According to MACE-MPA-0 (machine-learned potential), LiFe2ZnAs2 (space group P4mm) (+2% uniaxial strain along [001]) has a strain energy of 1.980 meV per atom and a uniaxial stress σ (positive in tension) of 2.160 GPa.
At the PBE+D3(BJ) level, WTi₂ReS₈ (space group P3m1, trigonal) shows a mass density of 5.643 g/cm3, a ⟨d_NN⟩ of 2.406 angstrom, an a of 3.235 angstrom, a lattice constant c of 23.45 angstrom and an average distance from the Ti site to its 6 nearest neighbors of 2.409 angstrom.
At the SCAN level, Ti₂Ni₂GeSi (space group P2₁/m, monoclinic) (remark: doubtful: the average over energy may be far from the value at the Fermi level itself, and can even change the other way) shows a mean density of states in a window of roughly ±0.4 eV centred on E_F of 0.485 states/eV per atom.
According to GGA-PBEsol, GeScBiTe₄ (space group Cccm, orthorhombic) has a max. Γ phonon freq. (computed cell) of 224.8 cm⁻¹ and a relative energy vs. I4̄m2 ordering of -17.39 meV per atom.
At the GGA-PBE level, Zr₂Si (dizirconium silicide) (space group I4/mcm, tetragonal) (on the lattice of Ta2Si) shows a calculated bandgap energy of 0.00 eV. In experiments on unstrained Zr2Si (tetragonal, I4/mcm), the band gap is 0 eV (metallic, no gap).
According to GGA-PBEsol, CSiO₄ (space group F4̄3m, cubic) has a Hill shear modulus of 70.83 GPa, a Hill-averaged Young's modulus of 188.4 GPa, an elastic constant C11 of 240.3 GPa, an elastic constant C12 of 156.5 GPa and an elastic constant C44 of 100.7 GPa.
At the AM05 level, ZrWN2 (space group P-6) (-0.5% biaxial strain in the (10-10) plane) shows a mean density of states in a window of roughly ±0.4 eV centred on E_F of 0.154 states/eV per atom, a strain energy of 1.036 meV per atom and a mean in-plane stress σ_∥ (positive = tensile) of -2.991 GPa.
At the HSEsol level, Pb2ZrTiO6 (space group Imm2) (+4.5% shear strain between [010] and [001]) shows a calculated bandgap energy of 3.90 eV.
According to GGA-PBE, MnFeCo₆ (space group P4/mmm, tetragonal) (remark: doubtful) has a mean density of states in a window of roughly ±0.2 eV centred on E_F of 1.208 states/eV per atom, a spin polarization near the Fermi level of -46.57 % and a largest atomic spin magnetic moment of 2.544 Bohr magnetons.
At the TPSS level, a sheet of SnPtS4 (+0.5% biaxial strain in its plane) shows an ionization potential of 6.25 eV.
At the PBE+D3(BJ) level, FeTaP₂Br₂ (space group P6̄m2, hexagonal) shows an enthalpy of formation of -0.30 eV per atom.
According to MACE-MPA-0+D3(BJ) (machine-learned potential), BiSbSeTe₂ (space group P2₁/m, monoclinic) has an incompressibility of 34 GPa.
At the HSE06@PBE level, MgZnW₂O₈ (space group P2, monoclinic) (-1.2% uniaxial strain along [001]) shows a calculated bandgap energy of 4.96 eV.
At the GGA-PBE level, HfPtSi (space group F4̄3m, cubic) shows a m_e* of 1.07 m₀.
According to GGA-PBE, TaNi4As2 (space group P42/mnm) has an enthalpy of formation of -0.25 eV per atom.
At the PET-OMat-S (machine-learned potential) level, V₃Cr₃Ga₂ (space group Pmm2, orthorhombic) shows a lowest Γ-point phonon frequency excluding acoustic modes (imaginary reported as negative) of 113.3 cm⁻¹.
According to GGA-PBEsol, La₂NiZrO₆ (space group P4/mmm, tetragonal) has a V/N of 12.7 Å^3/atom.
At the vdW-DF-cx level, CoPt3GeSi3 (space group Pm) (+2% biaxial strain in the (010) plane) shows a V/N of 14.8 Å^3/atom.
At the PET-OMAD-S (machine-learned potential) level, Sc3Al2N5 (space group C2/m) (+1.5% uniaxial strain along [100], other dimensions held) shows a strain energy of 3.201 meV per atom and a uniaxial stress σ (positive in tension) of 6.737 GPa.
At the PET-OMat-S (machine-learned potential) level, HgMnTe2 (space group P-4m2) (remark: not the ground state) shows an enthalpy of formation of -0.14 eV per atom.
At the PET-MAD-S 1.6 (machine-learned potential) level, MoSiC2 (space group P63mc) (remark: without LO-TO splitting) shows an ω_max(Γ) of 767 cm⁻¹.
At the GGA-PBE level, Fe₂AuGe₂ (space group Pmma, orthorhombic) shows an enthalpy of formation of 0.00 eV per atom.
At the GGA-PBE level, Ta₂V₃Si₃ (space group Ibam, orthorhombic) shows an a of 9.643 angstrom, a length of lattice vector b of 9.747 angstrom and a lattice constant c of 4.871 angstrom.
At the LDA level, a sheet of GeSb₂Te₄ (GST124) shows an average in-plane Young's modulus Y_2D of 93.29 N/m.
According to GGA-PBE, Ta₄OsFe₂Ir (space group R3̄m, rhombohedral) (-3.6% uniaxial strain along [0001]) has a V/N of 15.4 Å^3/atom.
At the GGA-PBE level, GeSiN2O (space group Cm) (+2% uniaxial strain along [010]) (remark: doubtful) shows a directionally averaged hole effective mass (harmonic mean) of 2.463 m₀.
At the GGA-PBEsol level, Sr₃P₄ (space group Fdd2, orthorhombic) (+3% uniaxial strain along [001]) shows a maximum first-shell bond length around phosphorus of 2.296 angstrom and a mean transverse strain ε_trans of -0.683 %.
According to SevenNet-l3i5 (machine-learned potential), IrPdSi2 (space group P21/m) has an incompressibility of 157 GPa.
According to PBE+D4, Hg₂SeTe (space group R3m, rhombohedral) has a V/N of 32.2 Å^3/atom.
At the LDA level, WReS₄ (space group P6̄m2, hexagonal) shows a mean density of states in a window of roughly ±0.2 eV centred on E_F of 0.621 states/eV per atom and a largest atomic spin magnetic moment of 0.018 Bohr magnetons.
According to LDA, Cd₄HgS₅ (space group Imm2, orthorhombic) (+1% biaxial strain in the (001) plane) has a directionally averaged hole effective mass (harmonic mean) of 0.160 m₀, a strain energy of 0.740 meV per atom and a mean in-plane stress σ_∥ (positive = tensile) of 0.481 GPa.
According to LDA, Fe₂NiSi (space group F4̄3m, cubic) (at 5 GPa) has a net magnetization of 1.00 μB/atom. As measured, Fe2NiSi (inverse Heusler, Hg2CuTi type, F-43m) at ambient pressure has a saturation moment per atom of 1.025 μB (SQUID magnetometry).